First-principles data

Crystal & Space group & System & experimental value & Functional & Result \\
\hline
Zn₂STe & #115 & (110) in-plane biaxial strain of -2.25%, no out-of-plane cell relaxation & - & PBE & lowest ω_opt(Γ) (< 0 if imaginary) 66.63 cm-1 \\
AlBNSb & #25 & - & - & revPBE & calculated energy band gap 0.0 eV \\
PbGeSSe & #6 & - & - & rev-vdW-DF2 & minimum first-shell coordination distance d_min of Se 2.606 Å; longest Se bond length in the first coordination shell 3.242 Å \\
PtNiSi & F-43m & at 5 GPa & - & MACE-MPA-0 (machine-learned potential) & mean atomic volume 14 Å³/atom \\
SnHfMg₂O₆ & #123 & - & - & PBEsol & E_form -2.1 eV/atom \\
theta-tantalum nitride & #187 & (0001) in-plane biaxial strain of -1.5% & - & PBE & lowest ω_opt(Γ) (< 0 if imaginary) 528.0 cm-1 \\
VTa₃O₁₀ & #6 & (001) in-plane biaxial strain of -0.8% & - & PET-OMat-S+D3(BJ) (machine-learned potential) & strain energy 1.831 meV atom⁻¹; avg. in-plane stress (+ = tension) -2.890 GPa \\
tetradymite-type Sb₂SeTe₂ & - & [0001] axis strained by +3.6%, remaining dimensions unchanged & - & PBE+D3(BJ) & strain energy 4.745 meV atom⁻¹; uniaxial stress (+ tensile, − compressive) 1.302 GPa \\
wurtzite cadmium telluride & #186 & - & CdTe (wurtzite, P63mc): band gap 1.53 eV (nanostructure, micro-photoluminescence) & PBE0 & calculated smallest direct gap 2.038 eV \\
B₅AlSb₆ & #156 & - & - & WC & average DOS within approximately ±0.4 eV of the Fermi level 0.112 states/eV per atom \\
CsAu & Pm-3m & -2.25% uniaxial strain along [111] & - & PET-OMAD-S (machine-learned potential) & strain energy 1.628 meV atom⁻¹; uniaxial stress (+ tensile, − compressive) -0.666 GPa \\
RuSnPb₂O₆ & #123 & - & - & SevenNet-l3i5 (machine-learned potential) & lowest ω_opt(Γ) (< 0 if imaginary) -98.79 cm-1 \\